compound & space group & system & method & remark & top zone-centre optical mode [1/cm] & experiment \\
\hline
PbSe & Cmcm, #63 & -1.2% [100] uniaxial strain & GFN1-xTB (tight binding) & doubtful: it relaxed to a cell whose proportions differ from the given one's by over 8%; without LO-TO splitting & 189 & - \\
RbKCl$_{2}$ & P4/mmm & uniaxial strain ∥ [100]: +1.5%, transverse dimensions constant & GGA-PBE & without LO-TO splitting & 133 & - \\
hexagonal close-packed Ni & - & - & r²SCAN & without LO-TO splitting & 292 & - \\
Ag$_2$Si$_2$Sr & I4/mmm, #139 & biaxially strained by +1% in the (001) plane & GGA-PBEsol & without LO-TO splitting & 397 & - \\
Ba$_2$O$_6$ScTa & P4/mmm, #123 & - & SevenNet-l3i5 (machine-learned potential) & without LO-TO splitting & 716 & - \\
IrSi & P2$_1$3, #198 & -0.5% [001] uniaxial strain & GGA-PBEsol & without LO-TO splitting & 363 & - \\
zincblende GaSb & - & biaxially strained by +1.5% in the (001) plane & vdW-DF2 & without LO-TO splitting & 178 & unstrained GaSb (zinc blende, F-43m): highest zone-centre phonon = 225.6 cm⁻¹ (Raman scattering) \\
B2 AgLa & - & biaxially strained by +2% in the (001) plane & PET-MAD-S 1.6 (machine-learned potential) & without LO-TO splitting & 91 & - \\